Computed values

compound  symmetry  system  expt.  method  remark  result
monoclinic Hg₆Se₅S  C2, no. 5  -  -  rVV10  -  V/N 27 Å³/atom
Mg4Co3PtSb4  P-43m  -  -  r²SCAN+rVV10  -  average DOS within approximately ±0.4 eV of the Fermi level 0.734 states/eV per atom
B3AlN3As  Pm  -  -  MACE-MPA-0 (machine-learned potential)  doubtful: it relaxed to a cell whose proportions differ from the given one's by over 8%  θD from elastic constants 576.1 K
orthorhombic intermetallic Zr₄LiCu  Cmmm, no. 65  -  -  MACE-MPA-0 (machine-learned potential)  -  V/N 20 Å³/atom
tetragonal BaTiO3  P4mm  -2.4% biaxial strain in the (110) plane  unstrained BaTiO3 (P4mm): volume = 12.81 Å³/atom (298 K, diffraction)  rigid-ion Morse (force field)  doubtful  V/N 12 Å³/atom
rhombohedral BiTeF  R3̄m, no. 166  -  -  DFT-HSE06  -  computed smallest valence-to-conduction band gap at the same k-point 1.658 eV
orthorhombic Sr₂Mg₄Bi₃Sb (strontium magnesium bismuth antimonide)  Amm2, no. 38  -  -  DFT-HSE06  -  mean separation ⟨d⟩ between antimony and its 4 closest neighbors 2.885 Å
orthorhombic intermetallic ZrNi₃  Fmmm, no. 69  -  -  DFT-HSE06  -  computed energy gap 0.0 eV
Cs2GaCl5  I4mm  on the lattice of Cs2InCl5  -  DFT-r2SCAN  -  lowest zone-center optical phonon frequency (negative if imaginary) 27.46 cm^-1; average ε∞ 2.397; static refractive index n(0) averaged over directions 1.548; refractive index difference ne − no -0.037
rhombohedral ordered GaTe₀.₅S₀.₅  R3m, no. 160  -  -  DFT (LDA)  without LO-TO splitting  highest-frequency Γ mode without LO–TO splitting 201 cm^-1
rhombohedral GePbC₃  R3̄m, no. 166  -  -  optB88-vdW  -  heat of formation 1.2 eV atom⁻¹
tetragonal InGaAl₂N₄ (indium gallium aluminum nitride)  I4̄2m, no. 121  -  -  WC  -  computed energy gap 1.9 eV
orthorhombic SiS2  Ibam  -  -  rev-vdW-DF2  -  lowest zone-center optical phonon frequency (negative if imaginary) 84.81 cm^-1
orthorhombic intermetallic Sc₂IrCu  Immm, no. 71  -  -  r²SCAN+SOC  -  average DOS within approximately ±0.4 eV of the Fermi level 0.540 states/eV per atom
monoclinic Al₄GaBAs₆  Cm, no. 8  -  -  DFT-r2SCAN  -  length of lattice vector a 20.37 Å; length of lattice vector b 3.893 Å; c 6.436 Å; theoretical density 4.153 g cm⁻³; average nearest-neighbor distance 2.331 Å; β angle of the conventional unit cell 90.08 °
TaNb4  I4/mmm  -  -  DFT-PBEsol  -  average DOS within approximately ±0.2 eV of the Fermi level 1.452 states/eV per atom; GH 37.27 GPa; Young's modulus E in the Hill approximation 104.8 GPa; second-order elastic constant C11 269.7 GPa; second-order elastic constant C12 148.9 GPa; second-order elastic constant C13 142.9 GPa